Formula & Symmetry & Case & Theory & Remark & Cell volume per atom [Å³/atom] & measured \\
\hline
W$_{2}$Li$_{2}$O$_{7}$ & P$\bar{1}$, No. 2 & - & optB88-vdW & - & 12.4 & volume = 12.26 Å³/atom (diffraction) \\
HfZrO4 & I41/a & +4.5% biaxial strain in the (001) plane & SevenNet-l3i5 (machine-learned potential) & - & 12.2 & - \\
Pb4S3Se & R-3m & - & DFT-PBE & - & 27.8 & - \\
rock-salt VN & Fm-3m & - & DFT-PBE & - & 8.7 & volume = 8.77 Å³/atom (diffraction) \\
HfSi$_{2}$CGe$_{2}$ & Cm, No. 8 & - & DFT-PBE & - & 18.2 & - \\
ordered CdS$_{0.5}$Se$_{0.5}$ & Pmn2$_{1}$, No. 31 & - & DFT-PBEsol & - & 26.5 & - \\
ZrNiNaO$_{4}$ & Imma, No. 74 & - & PBE+U & - & 12.9 & - \\
BaSrZr2O6 & Amm2 & - & DFT-r2SCAN & - & 14.6 & - \\
51R-SiC & R3m & +1.5% biaxial strain in the (0001) plane & MACE-MPA-0 (machine-learned potential) & - & 10.9 & unstrained SiC (51-layer polytype, R3m): volume = 10.34 Å³/atom (diffraction) \\
CsCl-type CoSi & Pm-3m & - & DFT (LDA) & - & 10.1 & - \\
Ti$_{2}$PbCaO$_{6}$ & P4/mmm, No. 123 & at 4 GPa & DFT (LDA) & - & 11.2 & - \\
hetaerolite (Mn$_{2}$ZnO$_{4}$) & - & -2.4% uniaxial strain along [001] & DFT-PBEsol & not the ground state & 10.6 & unstrained Mn2ZnO4 (I41/amd): volume = 10.80 Å³/atom (diffraction) \\
zinc-blende CdTe & - & - & PBE+D3(BJ) & - & 34.6 & volume = 34.01 Å³/atom (diffraction) \\
Li$_{4}$SiO$_{4}$ & P$\bar{1}$, No. 2 & - & rigid-ion Morse (force field) & - & 9.5 & - \\
AlAgSSe & R3m, No. 160 & - & DFT (LDA) & - & 22.3 & - \\
Sn$_{2}$Cu$_{3}$Ni$_{3}$ & Amm2, No. 38 & -1.5% biaxial strain in the (001) plane & MACE-MPA-0 (machine-learned potential) & - & 13.4 & - \\